DFT results

r2SCAN+D3(BJ) gives InGaSSe (space group #160) a lattice parameter a of 3.799 Å and a cell length c of 48.58 Å.
PBE+D3(BJ) predicts that WTiMoS6 (space group #8) has an average volume per atom of 17.4 Å³ per atom.
DFT-LDA predicts that a nanosheet of 2H-WTe2 (space group #194) (3-layer stack) has a cleavage energy Ecl of 0.36 J/m^2.
SevenNet-0+D3(BJ) (machine-learned potential) predicts that a neutral Bi vacancy in Bi2Te3 (space group R-3m) (under +1% of biaxial strain in the (0001) plane, 35-atom cell, Bi-rich) has a defect formation energy of 1.41 eV.
AM05 predicts that a neutral native oxygen interstitial in Hf3ZrO8 (space group #121) (24-atom supercell, elemental reference states) (remark: doubtful: it includes the strain energy of another functional's geometry) has a defect formation energy of 2.07 eV.
GGA-PBEsol gives substitutional gold on the magnesium site in MgO (6.25% Au doping) a net magnetic moment of the simulation cell (spin only) of 0.999 Bohr magnetons and a maximum local spin moment of 0.491 Bohr magnetons.
HSE06@PBE predicts that the (100) surface of Ge2Si3 (space group C2/m) (5.7 Å film, hydrogen-capped) has a VBM depth below vacuum of 5.32 eV.
DFT-LDA gives a (11-20)-oriented surface of ZnAl3C3 (space group #160) (5.1 Å thin film) (remark: doubtful: it includes the strain energy of another functional's geometry) a surface energy of 1.88 J/m^2.
rev-vdW-DF2 predicts that a nanosheet of FeSe (space group #129) (2-layer stack) (remark: doubtful) has a work function φ of 4.56 eV. In experiments on FeSe (P4/nmm), the work function is 5.05 eV (on the (001) face, by laser photoemission, on a cleaved crystal).
GGA-PBE predicts that the (010) surface of SnGeSeTe (space group Cm) (10.4 Å film) has an EA of 4.01 eV.
PBE+D3(BJ) predicts that HfSnS3Se (space group #8) has an average volume per atom of 23.1 Å³ per atom.
r²SCAN gives Mg6Sb3As (space group #8) a largest normal-mode wavenumber at the simulation cell's Brillouin-zone center of 312.1 cm^-1.
revTPSS predicts that a nanosheet of SnSSe (space group #156) (3-layer stack) (remark: doubtful) has a VBM depth below vacuum of 6.01 eV.
r²SCAN predicts that substitutional indium on the tin site (site 1 of 2) in Sn2Si3C2Ge3 (space group #1) (on 1 of 6 sublattice sites) has a substitutional energy of -0.17 eV.
LAK predicts that Ta4MoWC2N4 (space group #8) has a N(E) within ~0.4 eV of EF of 0.155 states/eV per atom.
GGA-PBE predicts that a (001)-oriented surface of BaSn (space group #63) (14.2 Å thin film) has an average nearest-neighbour interatomic distance of 3.302 Å, a distance between the top and bottom atomic planes of the slab of 12.25 Å and a shortest nearest-neighbor distance of 2.911 Å.
GGA-PBE predicts that a neutral bismuth vacancy defect in NaBi (space group #123) (32-site supercell) has a N(E) within ~0.4 eV of EF of 0.413 states/eV per atom.
GGA-PBEsol predicts that a (001)-oriented surface of anosovite-type Ta3N5 (10.2 Å thin film) has an EA of 3.59 eV.
LAK gives Y substituting for Sr in SrAl4 (space group I4/mmm) (1 in 5) a N(E) within ~0.4 eV of EF of 0.302 states/eV per atom.
GGA-PBEsol gives CdIn2 (space group #12) a lattice parameter a of 5.668 Å, a b-axis length of 3.369 Å, a cell length c of 7.605 Å, a density of 7.823 g/cm³, an average nearest-neighbour interatomic distance of 3.137 Å and a conventional unit cell angle β of 91.02 deg.
DFT-LDA gives the (010) surface of TiSi (space group Cmmm) (12.5 Å film) a work function φ of 3.84 eV.
GGA-PBE predicts that AlCu (space group C2/m) has a shortest nearest-neighbor distance of 2.570 Å.
revTPSS predicts that substitutional mercury on the gallium site in InGaTe2 (space group #166) (on 1 of 7 sublattice sites) has a N(E) within ~0.4 eV of EF of 0.385 states/eV per atom.
AM05 gives Ba2CaB2O6 (space group #12) (remark: doubtful: it includes the strain energy of another functional's geometry) an E_f of -2.96 eV per atom.